Simulation summary

Ti₂Pd₃ (space group C2/m) by r2SCAN meta-GGA -> volume 15.2 Å³/atom [experiment: Ti2Pd3 (Cmcm): volume = 15.33 Å³/atom (diffraction)]
Be₂Zn₃S₂Se₃ (space group R3m) by DFT (PBEsol) -> electron effective mass 0.19 m_e